compound & space group & case & experimental value & method & remark & result \\
\hline
As4Se4BrClI2 & - & sheet, +2.25% uniaxial strain along a shortest lattice vector & - & PET-OMAD-S+D3(BJ) (machine-learned potential) & - & strain energy E$_s$ 2.217 meV per atom; uniaxial stress (tension positive) 1.052 N/m \\
WTaCN & No. 31 & - & - & PET-MAD-S 1.6 (machine-learned potential) & - & Voigt–Reuss–Hill shear modulus 193.7 GPa; Hill Young's modulus E$_H$ 475.3 GPa \\
NiCo$_2$FeB$_4$ & No. 6 & under 4 GPa pressure & - & GGA-PBE & - & maximum site-projected spin moment 0.045 μ_B \\
H12CuSnN2O6 & P-1 & +3% biaxial strain in the (100) plane & - & PBEsol+D3(BJ) & - & maximum site-projected spin moment 0.590 μ_B \\
TiTaMoSi6 & P2 & - & - & PET-MAD-S 1.6 (machine-learned potential) & - & compression modulus 170 GPa \\
SiSe$_2$ & No. 205 & - & - & r²SCAN+D3(BJ) & - & electronic density of states near the Fermi level (within about 0.4 eV) 0.330 states/eV per atom; structural energy difference relative to the Ibam form 477.6 meV per atom \\
ordered Hf$_{0.5}$Ti$_{0.5}$S$_2$ & No. 115 & - & - & GGA-PBE & - & E$_f$ -1.11 eV atom⁻¹ \\
rock-salt AgCl & Fm-3m & - & volume = 21.33 Å³/atom (diffraction) & PBE+D3 & doubtful & average volume per atom 21.1 A^3/atom \\
ordered WSe$_{0.25}$S$_{1.75}$ & No. 8 & -2.4% biaxial strain parallel to (100) & - & GFN1-xTB (tight binding) & - & reciprocal of the direction-averaged inverse hole effective mass 1.191 m_e \\
SnPtS4 & P2/m & -1% biaxial strain in the (001) plane & - & HSE06@PBE & - & theoretical energy band gap 1.25 eV \\
SbOF & P21/c & - & - & DFT-LDA & doubtful: it includes the strain energy of another functional's geometry & structural energy difference relative to the Pnma form 37.72 meV per atom \\
hcp Al & No. 194 & hexagonal close-packed starting structure & Al (cubic, Fm-3m): density = 2.7 g/cm³ (293 K) & GGA-PBE & - & crystal density 2.689 g/cm3; average nearest-neighbor distance 2.859 Å; cell length a 2.859 Å; unit cell dimension c 4.707 Å; smallest separation between any aluminum atom and another atom 2.859 Å \\
Sn$_2$GeC & No. 115 & - & - & GGA-PBE & - & E$_f$ 0.63 eV atom⁻¹ \\
Lu2Sc2Si3 & P-6m2 & at 8 GPa & - & GGA-PBEsol & - & average volume per atom 22.2 A^3/atom \\
Ni$_2$Hf & No. 71 & using the VNi$_2$ cell parameters & - & GGA-PBEsol & - & electronic density of states near the Fermi level (within about 0.2 eV) 0.583 states/eV per atom; mean Fermi speed 4.587 10⁵ m/s \\
MnCd$_2$S$_2$Se & No. 156 & - & - & SevenNet-l3i5 (machine-learned potential) & not the ground state & Voigt–Reuss–Hill shear modulus 12.83 GPa; Hill Young's modulus E$_H$ 35.63 GPa; elastic constant C$_{11}$ 74.32 GPa; elastic constant C$_{12}$ 45.55 GPa; elastic constant C$_{13}$ 38.55 GPa; elastic constant C$_{33}$ 85.05 GPa \\
chalcopyrite ZnSiP2 & I-42d & - & - & GGA-PBE & - & average volume per atom 19.3 A^3/atom \\
SiSn & P3m1 & - & - & GFN1-xTB (tight binding) & - & average volume per atom 27.1 A^3/atom \\
Sc7InN8 & P2/m & - & - & mBJ & doubtful & electron effective mass m* 0.41 m_e \\
Mo$_3$NbTaTi & No. 35 & +0.75% shear, axes [001] and [010] & - & GGA-PBE & - & electronic density of states near the Fermi level (within about 0.2 eV) 0.966 states/eV per atom \\
Mo2PtCo & P3m1 & - & - & MACE-MPA-0 (machine-learned potential) & - & elastic constant C$_{11}$ 235.0 GPa; elastic constant C$_{12}$ 238.6 GPa; elastic constant C$_{13}$ 150.2 GPa; elastic constant C$_{33}$ 350.9 GPa; elastic constant C$_{44}$ -30.17 GPa \\
Be$_2$ZnN$_2$ & No. 164 & - & - & GGA-PBEsol & without LO-TO splitting & highest-frequency Γ mode without LO–TO splitting 699 1/cm \\
β-NaFeO2-type MgSiN$_2$ & - & biaxially strained by +1.6% in the (001) plane, cell otherwise fixed & MgSiN2 (Pna21): smallest direct gap = 6.35 eV (film, optical transmittance) & PBEsol+D3 & - & theoretical lowest direct bandgap 4.122 eV \\
ordered YSc$_{0.5}$In$_{0.5}$N$_2$ & No. 139 & - & - & PBE0 & - & theoretical lowest direct bandgap 2.059 eV \\
Sn$_2$PbBaF$_8$ & - & 2D slab, in-plane ε$_{xx}$ = ε$_{yy}$ = -1.5% & - & PBE+D3(BJ) & - & CBM depth below vacuum 1.67 eV \\
AlAgO$_2$ & No. 194 & +4.5% biaxial strain parallel to (0001) & unstrained AlAgO2 (P63/mmc): volume = 11.09 Å³/atom (diffraction) & SevenNet-l3i5+D3(BJ) (machine-learned potential) & - & average volume per atom 12.0 A^3/atom \\
CrFeSi$_2$ & No. 4 & under uniaxial strain of +1.5% in the [100] direction & - & rSCAN & - & electronic density of states near the Fermi level (within about 0.2 eV) 0.578 states/eV per atom; spin polarization near the Fermi level -46.65 %; maximum site-projected spin moment 1.050 μ_B \\
Sn$_3$Co$_2$Fe & No. 65 & - & - & r2SCAN meta-GGA & - & magnetization M 0.66 μB/atom \\
TaSi$_3$C$_4$ & No. 156 & under uniaxial strain of -3% in the [11$\bar{2}$0] direction & - & r2SCAN meta-GGA & - & average volume per atom 11.0 A^3/atom \\
ordered Hf$_{0.5}$Zr$_{0.5}$O$_2$ & No. 115 & under 4 GPa pressure & - & HSE06@PBE & - & theoretical energy band gap 6.27 eV \\
GaAgS$_2$ & No. 115 & - & GaAgS2 (I-42d): volume = 21.30 Å³/atom (diffraction) & GGA-PBEsol & - & average volume per atom 20.9 A^3/atom \\
AgCaO$_2$ & No. 67 & - & - & GGA-PBE & - & electronic density of states near the Fermi level (within about 0.2 eV) 0.192 states/eV per atom \\